Simulation summary

Within BLYP+D3, CClN (I4mm) (at 4.5 GPa) is found to have a volume of 18.0 Å³ per atom. In the lab, CClN (Pmmn) at ambient pressure shows a volume of 21.63 Å³/atom (diffraction).
Co₆PtGe₄ (P3m1) (-1.5% biaxial strain in the (0001) plane) was studied in DFT (PBEsol), where its volume equals 12.6 Å³ per atom.
Ni₂Cu₄Al₉ (P3̄m1) (at 20 GPa) was studied in PET-OMat-S (machine-learned potential), where its volume equals 12.7 Å³ per atom.
C14H18Ag2Cl4N2 (C2/m) was studied in SevenNet-l3i5+D3(BJ) (machine-learned potential) (remark: doubtful: it relaxed to a cell whose proportions differ from the given one's by over 8%), where its volume equals 10.5 Å³ per atom.